When the rubidium gold bromide Rb₂AuBr₄ in P2/m is calculated with r2SCAN+rVV10, the heat of formation is -1.21 eV/atom.

When the strontium chromium oxide Sr₅Cr₄O₉ in Cmmm is calculated with r²SCAN, the magnetization M is 0.00 μ_B/atom.

We ran r²SCAN on Eu3Cu2P2N in R-3m and found that its abs(P(E_F)) is 89 % and its energy of the lowest non-ferromagnetic order relative to the ferromagnetic state is 18 meV per magnetic atom.

We ran PBE on HfTaMo₂ intermetallic in Fm3̄m and found that its magnetization M is 0.00 μ_B/atom.

We ran r2SCAN+rVV10 on the barium copper oxide BaCu₂O₃ in Pmma and found that its magnetization M is 0.00 μ_B/atom.

When Cu2CdHfTe4 in P-42m is calculated with r²SCAN, the magnetization M is 0.00 μ_B/atom.

When melilite-type Sr₂MnGe₂O₇ is calculated with r2SCAN+U, the calculated smallest direct band-gap energy E_g,dir is 2.51 eV. Experiment gives it a band gap of 3.5 eV (powder, diffuse reflectance).

When PrMnGeO₅ in P1̄ is calculated with r2SCAN+U, the heat of formation is -2.60 eV/atom.

When GeRuO₄ in I4₁md is calculated with HSE06, the heat of formation is -1.40 eV/atom.

When the cesium thallium magnesium fluoride Cs₂Tl₃Mg₂F₉ in I4/mmm is calculated with HSE06, the calculated E_g is 4.94 eV.

When the potassium gallium ruthenium oxide KGaRuO₄ in C2 is calculated with PBE, the magnetization M is 0.00 μ_B/atom.

We ran PBE on the silver bismuth sulfide AgBiS₂ in R3̄m and found that its D_calc is 7.00 g/cm3, its energy relative to competing phases is 23 meV atom⁻¹ and its E_coh is 3.03 eV/atom. Experimentally, AgBiS2 (matildite, P-3m1) has a density of 6.9 g/cm³ (specific gravity of mineral).